| Crystal | Symmetry | Case | Method | Remark | Result | measured |
|---|---|---|---|---|---|---|
| GeSi3 | P2/m | phosphorus dopant on a silicon site (next to 1 Ge and 3 Si), 1 out of 24 | r2SCAN | - | cell parameter a 6.698 Å; b 3.888 Å; lattice constant c 6.701 Å; average nearest-neighbor distance at the 4-coordinate dopant site 2.368 Å; ΔV/V (per-atom volumes) -0.682 % | - |
| ZrBr | R-3m | sheet, 2 layers | PBE+D3(BJ) | - | average nearest-neighbour interatomic distance 2.765 Å; geometric thickness (center to center of the outermost atoms) 15.47 Å; average layer spacing d_avg 9.346 Å | - |
| B20 NiSi | - | neutral silicon vacancy, 32-atom cell, Si-rich growth conditions | MACE-MPA-0 (machine-learned potential) | - | formation enthalpy 0.03 eV | - |
| InGaTeS | R3m | - | HSE06 | - | computed bandgap energy 0.71 eV | - |
| alpha-Ta2C | P-3m1 | (10-10) surface, 13.4 Å film | PBE | - | D(E) averaged from about 0.2 eV below to about 0.2 eV above EF 0.629 states/eV per atom | - |
| MgZnO2 | P3m1 | (11-20) surface, 6.5 Å film | PBEsol+D3(BJ) | - | valence band maximum below the vacuum level 5.66 eV | - |
| Mo3Te2Se4 | - | atomically thin sheet | Stillinger-Weber (force field) | doubtful: the cell and its end members may not have kept one structure | alloy formation energy referenced to the corresponding MoTe2 and MoSe2 sheets 15.97 meV atom⁻¹ | - |
| Al3AsSb2 | Imm2 | neutral aluminum vacancy (next to 2 As and 2 Sb), 30-atom cell, μi = μi(pure element) | LDA | - | formation enthalpy 3.11 eV | - |
| BaSrZr2O6 | Fm-3m | - | PBEsol | - | V/N 14.4 Å³ per atom | - |
| BaNiS2 | P4/nmm | (100) facet, 6.5 Å thick layer | PBEsol | - | average nearest-neighbour interatomic distance 2.427 Å; film thickness t from the outermost nuclear positions 4.430 Å; minimum distance between any two atoms 2.174 Å | - |
| BiSb3Se3Te3 | Cm | neutral Se interstitial, 30-atom cell, from the pure elements | PET-OMat-S+D3(BJ) (machine-learned potential) | - | formation enthalpy 1.31 eV | - |
| WMoGe2 | - | (10-10) surface slab, ca. 8 Å thick | LDA | - | computed bandgap energy 0.00 eV | - |
| Ga2AlAs2Sb | P3m1 | (11-20) facet, 4.1 Å thick layer | LDA | doubtful: it includes the strain energy of another functional's geometry | E_surf 0.61 J m⁻² | - |
| NiBr2 | R-3m | - | vdW-DF | - | maximum site-projected spin moment 1.380 Bohr magnetons | ordered moment = 2 μB (for Ni) |
| Pb3SeTe2 | Immm | (001) surface, 13.4 Å film | PBEsol | - | conduction band minimum below the vacuum level 4.28 eV | - |
| TiGe2 | - | (001) film, about 11 Å thick, with Si for the outermost Ti | PBEsol | - | average nearest-neighbour interatomic distance 2.575 Å; geometric thickness (center to center of the outermost atoms) 9.274 Å; nearest-neighbour distance from a substitution site to the rest of the slab 2.479 Å | - |
| HfGeO4 | Cmmm | (100) facet, 6.6 Å thick layer | HSE06@PBE | - | conduction band minimum below the vacuum level 6.14 eV | - |
| InGaO3 | R-3 | zinc dopant on a gallium site, 1 out of 8 | vdW-DF-C09 | doubtful: it includes the strain energy of another functional's geometry | substitution energy 2.81 eV | - |
| TiSn2Si3O12 | P2 | - | SevenNet-0+D3(BJ) (machine-learned potential) | - | formation energy -2.39 eV atom⁻¹ | - |
| Ga3SbS4 | I4/mmm | (100) facet, 11.0 Å thick layer | PBE | - | vacuum work function 4.19 eV | - |
| orthorhombic PdGe | - | (010) facet, 5.3 Å thick layer | PBEsol | - | E_surf 1.30 J m⁻² | - |
| BiSbSe3 | R3m | - | r2SCAN+rVV10 | - | computed bandgap energy 0.36 eV | - |
| MgZnF4 | Cmmm | (010) facet, 13.5 Å thick layer | HSE06@PBE | - | computed bandgap energy 6.38 eV | - |
| ScAgS2 | R3m | (11-20) surface, 7.4 Å film | PET-OMAD-S (machine-learned potential) | - | E_surf 0.57 J m⁻² | - |